Computed values

[PET-OMat-S (machine-learned potential)] Sb2SeTe2, 2D sheet: lowest Γ-point phonon frequency excluding acoustic modes (imaginary reported as negative) = 47.02 cm-1
[DFT-LDA] GeSiC2 (Pmm2): E_f = 0.66 eV/atom
[PET-OMat-S (machine-learned potential)] orthorhombic ordered GaAs0.5Sb0.5 (Pmn21): G_VRH = 32.99 GPa, aggregate Young's modulus Y (VRH) = 81.40 GPa, VRH Poisson's ratio = 0.234, empirical Vickers hardness estimate = 4.981 GPa, aggregate compressional wave velocity V_P = 4.268 km s⁻¹, S-wave velocity of the polycrystalline material = 2.516 km s⁻¹
[optB88-vdW] Pb8S3Se5 (Pm), +1.6% biaxial strain in the (001) plane: calculated electronic band gap = 0.48 eV
[DFT (r2SCAN)] trigonal CdZn5STe5 (P3m1): bulk modulus B = 50 GPa
[DFT (r2SCAN)] Ti2Ta3Nb3C4 (P3m1), -1% uniaxial strain along [0001]: volume = 13.7 Å3/atom
[RPBE] GeS (R3m), -1% uniaxial strain along [0001]: calculated smallest direct gap = 0.281 eV [measured: unstrained GeS (Pnma): smallest direct gap 1.6 eV (single crystal, room-temperature absorption)]
[DFT (PBEsol)] ZrNiSi2 (P4/mmm): E_f = -0.57 eV/atom
[PBE+D3(BJ)] AlB3N4 (Pmm2), at 3 GPa: maximum first-shell bond length around boron = 1.576 Å, relative volume change = -7.501 %
[DFT (PBE)] monoclinic GdGa2AlO6 (Cm): ρ = 5.649 g cm⁻³, mean nearest-neighbor separation = 1.889 Å, lattice constant a = 12.88 Å, unit cell dimension b = 3.224 Å, c-axis lattice parameter = 6.077 Å, lattice angle β of the conventional cell = 102.1 degrees
[PET-OMat-S (machine-learned potential)] trigonal CdSnSeTe (P3m1): elastic tensor component C44 = 10.82 GPa, VRH Poisson's ratio = 0.363, aggregate compressional wave velocity V_P = 2.720 km s⁻¹, S-wave velocity of the polycrystalline material = 1.262 km s⁻¹, Debye temperature from elastic constants = 128.8 K
[DFT (PBEsol)] α-tin (Fd-3m): density of states N(E) averaged over approximately E_F ± 0.2 eV = 0.065 states/eV per atom
[DFT (PBEsol)] ScGa2AlN4 (Pm): volume = 11.9 Å3/atom
[PBE+D3] trigonal LiCuO2 (P3m1): density of states N(E) averaged over approximately E_F ± 0.2 eV = 1.055 states/eV per atom, mean Fermi speed = 1.280 10⁵ m/s
[PET-OMAD-S (machine-learned potential)] orthorhombic Na2Pd3Se4 (Fddd): bulk modulus B = 27 GPa
[MEAM (force field)] Fe5Ni (C2/m), +1.2% uniaxial strain along [010]: strain energy = 0.443 meV/atom, axial stress under uniaxial loading (tensile positive) = 0.993 GPa
[DFT (PBEsol)] cubic Ag3Ga (Pm-3m): density of states N(E) averaged over approximately E_F ± 0.2 eV = 0.308 states/eV per atom, mean Fermi speed = 11.48 10⁵ m/s
[DFT (PBE)] cubic Sb2Pb2O7: volume = 14.5 Å3/atom [measured: volume 12.78 Å³/atom (diffraction)]
[DFT (PBE)] orthorhombic Sc2AlN3 (Immm) (remark: doubtful): lowest Γ-point phonon frequency excluding acoustic modes (imaginary reported as negative) = 42.16 cm-1
[DFT (PBEsol)] orthorhombic ordered Mg0.5Zn0.5O (Pmn21), under an applied pressure of 5 GPa: maximum first-shell bond length around zinc = 1.972 Å, relative volume change = -3.436 %
[MACE-MPA-0 (machine-learned potential)] LaH3 (Fm-3m), +1% uniaxial strain along [110]: volume = 10.8 Å3/atom
[revPBE+D3(BJ)] orthorhombic ordered In0.2Ga0.2Al0.6P (Imm2), at the lattice parameters of InGaAl3As5: hole conductivity effective mass (directional harmonic mean) = 0.265 m_e
[optB88-vdW] cubic zirconium nitride: E_f = -2.05 eV/atom [measured: formation enthalpy -364.91 kJ/mol (298 K)]
[DFT (PBE)] orthorhombic NbTiSi4 (F222), under an applied pressure of 2.5 GPa: lattice constant a = 4.799 Å, unit cell dimension b = 8.291 Å, c-axis lattice parameter = 8.588 Å, ρ = 4.920 g cm⁻³, mean nearest-neighbor separation = 2.539 Å, mean bond length between the Nb site and its 10 nearest neighbours = 2.693 Å
[PBE+U] orthorhombic Co2Te2O9 (Fdd2): E_f = -1.07 eV/atom
[LAK] orthorhombic TiPtSiGe (Pmc21): volume = 16.5 Å3/atom
[GW (G₀W₀@PBE)] 3R-MoSSe (R3m): calculated electronic band gap = 1.00 eV [measured: MoSSe (Janus 1H monolayer, P3m1): optical gap 1.75 eV (monolayer, 77 K, photoluminescence)]
[DFT (PBEsol)] LuRh3B2 (P6/mmm): volume = 12.7 Å3/atom
[DFT (r2SCAN)] monoclinic ordered Ga0.75Al0.25N (Pm), Pm configuration, 33% heteroatomic pairs (remark: doubtful: it includes the strain energy of another functional's geometry): E_f = -0.85 eV/atom
[DFT (PBE)] In2Al3N5 (R-3m), +2.4% biaxial strain in the (0001) plane: calculated electronic band gap = 1.70 eV
[DFT (PBE)] monoclinic Pb3Ti2SnO9 (Cm): calculated smallest direct gap = 2.209 eV
[DFT (PBEsol)] NbB2 (P6/mmm), on the lattice of VB2: elastic tensor component C13 = 407.3 GPa, elastic tensor component C33 = 902.0 GPa, elastic tensor component C44 = 439.8 GPa, VRH Poisson's ratio = 0.238, aggregate compressional wave velocity V_P = 11.26 km s⁻¹, S-wave velocity of the polycrystalline material = 6.605 km s⁻¹